Calculated properties

r²SCAN gives Ru₂Pt(010) [Immm] (slab thickness = 9.6 Å) a density of states within about 0.2 eV of the Fermi energy of 1.156 states/eV per atom.

PBE+D3(BJ) predicts that a 2D slab of Pt₄SSe₇ [Pm] (1 layer thick) (remark: doubtful) has an ionization potential (IP) of 5.65 eV.

PET-OMAD-S (machine-learned potential) predicts that Ga₃P₂As(100) [Imm2] (slab thickness = 3.9 Å) has a surface energy σ of 0.66 J m-2.

PBEsol predicts that TlSbPBr(112̄0) [R3m] (slab thickness = 4.0 Å) has a calculated Eg (direct) of 1.190 eV.

LDA predicts that LiSbSe₂ [Cm] has a V/N of 22.3 Å³ per atom.

PBEsol gives Hg_Ga in a sheet of AlGaCl₆ (sublattice concentration 1/4) a substitutional energy of 3.43 eV.

PBE gives TaRu₂Al(110) [P4/mmm] (slab thickness = 6.6 Å) a workfunction of 4.66 eV.

PBE predicts that NiSb₂(010) [Pnnm] (slab thickness = 6.4 Å) has a workfunction of 4.36 eV.

PBE+SOC gives Pd₂GeSi [Pmn2₁] a density of states within about 0.4 eV of the Fermi energy of 0.286 states/eV per atom.

MACE-MPA-0+D3(BJ) (machine-learned potential) gives Sb₄Se₃Te₃ [Pm] a B0 of 37 GPa.

PBEsol gives Sb substituting for Si in Sn3SiGe4 [P3m1] (1 in 4) an a of 4.258 Å, a c lattice constant of 13.84 Å, a ⟨dNN⟩ (dopant site, 4-fold coordination) of 2.728 Å and a volumetric strain based on volume per atom of 2.054 %.

r²SCAN gives Au_Cu in Pt₃CuAl₄ [R3] (sublattice concentration 1/4) an a of 6.875 Å, a c lattice constant of 8.455 Å, a ⟨dNN⟩ (dopant site, 7-fold coordination) of 2.655 Å and a volumetric strain based on volume per atom of 1.141 %.

SevenNet-0 (machine-learned potential) predicts that CdHgS₂(112̄0) [P3m1] (slab thickness = 6.3 Å) has a surface energy σ of 0.23 J m-2.

PBEsol gives SrHBr(100) [P4/nmm] (slab thickness = 6.3 Å) a conduction band minimum below the vacuum level of 1.51 eV.

revPBE predicts that Si₃GeO₈ [C2] (remark: doubtful: it includes the strain energy of another functional's geometry) has a mixing enthalpy with respect to P41212 SiO₂ and P41212 GeO₂ of 5.961 meV/atom.

PBEsol gives the (11-20) surface of Si2GeSn [P3m1] (6.1 Å film, hydrogen-capped) a conduction band minimum below the vacuum level of 3.22 eV.

PBEsol gives V_O× (site 3 of 4) in LaYNb₂O₈ [C2] (24-atom supercell, elemental reference states) a formation enthalpy of 6.12 eV.

PBEsol predicts that SrHg [Pm3̄m] has a density of states within about 0.2 eV of the Fermi energy of 0.682 states/eV per atom.

Measurements on bulk CdS (zincblende, F-43m) find a band gap of 2.4 eV (300 K, direct). HSE06@PBE gives the (110) surface of zinc-blende CdS [F-43m] (8.4 Å film) a calculated band gap of 2.49 eV.

PBE predicts that Ga_Au in face-centered cubic Au (x_Ga = 6.25%) (remark: doubtful: the k-mesh, or the interpolation on it, may be too coarse) has a density of states within about 0.4 eV of the Fermi energy of 0.315 states/eV per atom.

Measurements on WSSe (R3m) find an optical gap of 1.77 eV (film, 1 layer, 295 K, micro-photoluminescence peak). LDA gives a 2D slab of WSSe [R3m] (3 ML) a calculated band gap of 0.46 eV.

PBE+D3(BJ) predicts that a 2D slab of PtSTe [P6₃mc] (5 ML) has a mean nearest-neighbour distance of 2.561 Å, a vertical distance between the top and bottom atoms of 24.74 Å and an avg. interlayer spacing of 5.431 Å.

In experiments on Bi2Te3 (rhombohedral tetradymite, R-3m), the band gap is 0.14 eV (film, 10 layers, 300 K, ARPES). r2SCAN+rVV10 gives a 2D slab of Bi₂Te₃ [R3̄m] (2 ML) a calculated band gap of 0.76 eV.

LDA gives Y₂Sc₄AlInN₈ [Fmmm] a mh* (harmonic average over directions) of 0.415 mₑ and a mixing enthalpy with respect to Pmmm YSc₂AlN₄ and Pmmm YSc₂InN₄ of -0.318 meV/atom.

LDA predicts that Ga₃PAsSb [P3m1] has an elastic constant C33 of 146.5 GPa, an elastic constant C44 of 36.75 GPa, a Poisson's ratio (Hill) of 0.256, a theoretical Vickers hardness (Hv, empirical model) of 6.189 GPa, a polycrystalline P-wave velocity of 4.885 km s⁻¹ and a vt (polycrystal) of 2.798 km s⁻¹.

LDA gives a sheet of NbWTe4 [Cm] (1 layer) a workfunction of 5.18 eV.

PET-MAD-S 1.6 (machine-learned potential) predicts that Sr₂Cl₂BrI(112̄0) [R3m] (slab thickness = 4.8 Å) has a surface energy σ of 0.24 J m-2.

LDA predicts that TiWRu₂(110) [P4/mmm] (slab thickness = 12.5 Å) (remark: doubtful: it includes the strain energy of another functional's geometry) has a surface energy σ of 2.87 J m-2.

PBE predicts that InGa₂SbAs₂ [P3m1] has a density of states within about 0.4 eV of the Fermi energy of 0.041 states/eV per atom.

PET-OMAD-S (machine-learned potential) predicts that Mo substituting for Zr in ZrFePdSi2 [I-4m2] (1 in 5) has a substitutional energy of 2.88 eV.

Experiment gives InBr (Cmcm) a = 4.46, b = 12.39, c = 4.73 Å (diffraction, on the paper's own axes). PBEsol gives InBr [Cmcm] an a of 4.479 Å, a b-axis length of 12.09 Å and a c lattice constant of 4.494 Å.

r²SCAN predicts that AlInO₃(101̄0) [P6₃/mmc] (slab thickness = 11.3 Å) has a conduction band minimum below the vacuum level of 3.84 eV.